DFT results

NaCaP (F-43m) / r2SCAN / bulk modulus B0: 40 GPa
Li2Al2Ta2O9 (P-3c1) / r2SCAN / calculated lowest direct bandgap: 4.21 eV
PtTe (R-3m) / r2SCAN+D4 / V/N: 23 Å^3/atom [experimental value: volume = 22.65 Å³/atom (diffraction)]
GaBiSe3 (Ama2) / vdW-DF3-opt2 / V/N: 29 Å^3/atom
Pd5Ti2 (C2/c), (101) facet / r2SCAN / surface formation energy: 1.9 J/m2
In2Cs3Sb3 (Cmcm) / r2SCAN / ΔHf: -0.5 eV atom⁻¹
Ga3Sn4Sb3O20 (Cmm2) / LDA / calculated lowest direct bandgap: 1.22 eV
Mo2Ga3S7 (P-6), (0001) facet / band alignment in G0W0 (on r2SCAN's bands) / G0W0 ionization potential of the most stable surface: 6.31 eV / electron affinity from one-shot GW: 4.25 eV
Cu4Ca3SrN4 (P-4m2) / r2SCAN / D_calc: 4.58 g/cm³ / signed distance to the hull of all other phases (positive above): 6 meV/atom / crystal binding energy relative to isolated atoms: 4.19 eV atom⁻¹
K4ZnPdS4 (Pccm) / HSE06 / calculated lowest direct bandgap: 2.48 eV / bandgap calculated with spin–orbit coupling (SOC): 2.29 eV
V8TlSe14S2 (Pm), (101) facet / r2SCAN / surface formation energy: 0.1 J/m2
Ta8SbS (P4mm) / r2SCAN / V/N: 18 Å^3/atom